Simulation summary

| formula | symmetry | case | theory | remark | result | observed |
|---|---|---|---|---|---|---|
| ScAgCdAl | F-43m | (110) surface, 4.7 Å film | DFT (PBEsol) | - | work function 4.14 eV | - |
| trigonal TiMoN2 | P-3m1, no. 164 | - | DFT (PBEsol) | - | density of states within about 0.4 eV of the Fermi level 0.330 states/eV per atom | - |
| paraguanajuatite (Bi2Se3) | - | 2D sheet, 2-layer | PBEsol+D3(BJ) | - | ionization potential 5.43 eV | - |
| (100) orthorhombic Si3GeSn2 surface | Imm2, no. 44 | 8.2 Å thick hydrogen-passivated film | DFT-LDA | doubtful: it includes the strain energy of another functional's geometry | surface energy relative to the bulk and H2 molecules 0.016 J/m² | - |
| LiO4Br | - | Se_Br defect in a sheet, 1/4 substitution | PET-OMat-S (machine-learned potential) | - | substitution energy -2.89 eV | - |
| diamond-cubic Ge | Fd-3m | - | PET-OMat-S (machine-learned potential) | - | shear modulus (Hill average) 41.99 GPa; Young's modulus (Hill average) 100.6 GPa; elastic constant C11 95.89 GPa; elastic constant C12 35.36 GPa; elastic constant C44 52.29 GPa; Poisson's ratio (Hill average) 0.198 | shear modulus = 54.8 GPa, Young's modulus = 129 GPa, C11 = 128.53 GPa (single crystal, 293 K, high purity), C12 = 48.3 GPa (single crystal, 300 K), C44 = 67.1 GPa (single crystal, 298 K), Poisson's ratio = 0.28 |
| AgTaS3 | Cmcm | neutral S vacancy (10-fold site), 30-atom cell | DFT (PBE) | - | density of states within about 0.4 eV of the Fermi level 0.236 states/eV per atom | - |
| (001) tetragonal Cu2As surface | P4/nmm, no. 129 | 11.9 Å slab | DFT (PBE) | doubtful | surface energy 0.59 J/m² | - |